Task: estimate the r2SCAN+U result for La2MgNiO6 (C2/m).
Answer: formation energy per atom -2.83 eV per atom

Task: estimate the r2SCAN result for barium monoferrite (BaFe2O4) (P6_3).
Answer: formation energy per atom -2.17 eV per atom

Task: estimate the r2SCAN result for ZnTi3N2 (P63/mmc).
Answer: formation energy per atom -1.40 eV per atom

Task: estimate the r2SCAN result for ThRu2Al10 (Cmcm).
Answer: formation energy per atom -0.55 eV per atom

Q: What does r2SCAN give for BaCaSn2 (Cmcm)?
A: The formation energy per atom is -0.76 eV per atom.

Task: estimate the r2SCAN result for LaBS3 (Pna2_1).
Answer: formation energy per atom -1.56 eV per atom

Q: What does rev-vdW-DF2 give for Ta3Se (P4/nmm)?
A: The formation energy per atom is -0.35 eV per atom.

Q: What does r2SCAN give for LiMg3Ga (Cmcm)?
A: The formation energy per atom is -0.15 eV per atom.

Task: estimate the r2SCAN result for Th2AsON (P3m1).
Answer: formation energy per atom -2.54 eV per atom

Task: estimate the r2SCAN+rVV10 result for Ga4GeSb2Se (I-42m).
Answer: formation energy per atom -0.24 eV per atom

Q: What does r2SCAN give for bismuth nickelate (BiNiO3) (P2_1/c)?
A: The formation energy per atom is -1.14 eV per atom.

Task: estimate the r2SCAN result for Fe5Ni2 (R-3m).
Answer: formation energy per atom -0.02 eV per atom

Task: estimate the r2SCAN result for cubic nickel diphosphide.
Answer: formation energy per atom -0.43 eV per atom
In experiments on NiP2 (C2/c), the formation enthalpy is -129 kJ/mol (powder, thermochemical tables).

Task: estimate the r2SCAN result for TiMo2Si6 (C222).
Answer: formation energy per atom -0.47 eV per atom

Task: estimate the HSE06 result for BiAlTeO6 (P312).
Answer: formation energy per atom -1.68 eV per atom

Task: estimate the r2SCAN result for Cd3Te2S (P3m1).
Answer: formation energy per atom -0.60 eV per atom

Q: What does r2SCAN give for ZrTaRu2 (P4/mmm)?
A: The formation energy per atom is -0.53 eV per atom.

Q: What does HSE06+D3 give for bismuth(III) selenide (Bi2Se3) (Pnma)?
A: The formation energy per atom is -0.42 eV per atom.
When Bi2Se3 (R-3m) is measured, the formation enthalpy is -139.95 kJ/mol, or -0.2901 eV/atom.

Task: estimate the r2SCAN result for Ta4Co2N (Fd-3m).
Answer: formation energy per atom -0.59 eV per atom

Task: estimate the r2SCAN result for Tb4N3 (I4/mmm).
Answer: formation energy per atom -1.61 eV per atom

Task: estimate the r2SCAN result for Tb2Pt3Al5 (Cmc2_1).
Answer: formation energy per atom -1.10 eV per atom

Task: estimate the r2SCAN result for Mn6CoRu (Cmmm).
Answer: formation energy per atom -0.14 eV per atom

Task: estimate the r2SCAN result for Ti2SiAs3 (P-4m2).
Answer: formation energy per atom -0.67 eV per atom

Task: estimate the r2SCAN result for Ac6IrO12 (R-3).
Answer: formation energy per atom -3.07 eV per atom